Within MACE-MPA-0 (machine-learned potential), ordered PbSe₀.₅Te₀.₅ (P4mm, #99) is found to have an average volume per atom of 33.3 Å^3/atom.
ordered CdSe₀.₅Te₀.₅ (P4̄m2, #115) (+1% biaxial strain in the (001) plane) was studied in Stillinger-Weber (force field), where its average volume per atom equals 31.0 Å^3/atom.
InAl₂P₃ (Imm2, #44) was studied in PBEsol, where its average volume per atom equals 21.9 Å^3/atom.
Ag2HgSiTe4 (I-42m) was studied in PBEsol, where its average volume per atom equals 30.6 Å^3/atom.
ordered Ta₀.₅Nb₀.₅Ru (P4mm, #99) (+4.5% biaxial strain in the (110) plane) was studied in PET-OMat-S (machine-learned potential), where its average volume per atom equals 16.6 Å^3/atom.
BaSrTi2O6 (Fm-3m) was studied in PBE, where its average volume per atom equals 12.7 Å^3/atom.
LaRhPb₃ (I4mm, #107) was studied in SevenNet-0 (machine-learned potential) (remark: doubtful: it relaxed to a cell whose proportions differ from the given one's by over 8%), where its average volume per atom equals 28.4 Å^3/atom.
Within PBE+D3(BJ), WSSe (P3m1) (-0.75% uniaxial strain along [11-20]) is found to have an average volume per atom of 18.5 Å^3/atom.
Within PBE+U, BaBi₂Co₂O₇ (C2, #5) is found to have an average volume per atom of 18.0 Å^3/atom.
LaSbSc₂O₆ (R32, #155) (at 16 GPa) was studied in PET-MAD-S 1.6 (machine-learned potential), where its average volume per atom equals 11.9 Å^3/atom.
Within rigid-ion Morse (force field), ordered BaTi₀.₅Zr₀.₅O₃ (P4/mmm, #123) is found to have an average volume per atom of 13.9 Å^3/atom.
BiScAl2O6 (R3) was studied in PET-OMat-S (machine-learned potential), where its average volume per atom equals 10.7 Å^3/atom.
Al2PAs (R3m) was studied in SevenNet-l3i5 (machine-learned potential), where its average volume per atom equals 22.0 Å^3/atom.
Measurements on Na2ZnSiO4 (Pc) find a volume of 12.51 Å³/atom (diffraction). Within PBEsol, sodium zinc orthosilicate (Na₂ZnSiO₄) (C222₁, #20) is found to have an average volume per atom of 12.8 Å^3/atom.
Sb₂PAs (P4̄m2, #115) was studied in PBE, where its average volume per atom equals 29.6 Å^3/atom.
In experiments on unstrained Ta5Si3 (I4/mcm), the volume is 15.76 Å³/atom (diffraction). Within PET-OMAD-S (machine-learned potential), hexagonal pentatantalum trisilicide (-2% biaxial strain in the (0001) plane) is found to have an average volume per atom of 15.3 Å^3/atom.
Within PBE, In₄Sb₃N (P4̄3m, #215) is found to have an average volume per atom of 30.2 Å^3/atom.
Within PBEsol, ordered Sn₀.₇₅Ge₀.₂₅O₂ (I4̄2m, #121) (+2.4% biaxial strain in the (001) plane) is found to have an average volume per atom of 11.2 Å^3/atom.
Within PBEsol, ordered PbZnS₁.₇₅Se₀.₂₅ (Cm, #8) is found to have an average volume per atom of 23.6 Å^3/atom.
Pt₃Ni₃As₂ (P4̄m2, #115) was studied in PBEsol, where its average volume per atom equals 13.4 Å^3/atom.
Pb₃S₂Se (P3̄m1, #164) (+1.5% uniaxial strain along [0001]) was studied in PBEsol, where its average volume per atom equals 26.7 Å^3/atom.
Within PET-OMat-S (machine-learned potential), Ti₂Ag (I4/mmm, #139) (-1% biaxial strain in the (001) plane) is found to have an average volume per atom of 17.2 Å^3/atom.
Within MACE-MPA-0 (machine-learned potential), ordered Sn₀.₂Si₀.₈C (P3m1, #156) (+0.75% biaxial strain in the (0001) plane) is found to have an average volume per atom of 11.8 Å^3/atom.
As measured, unstrained BN (F-43m) has a volume of 5.91 Å³/atom (diffraction). Within GFN1-xTB (tight binding), boron nitride (BN) (Fmm2, #42) (+1.5% biaxial strain in the (010) plane) is found to have an average volume per atom of 9.5 Å^3/atom.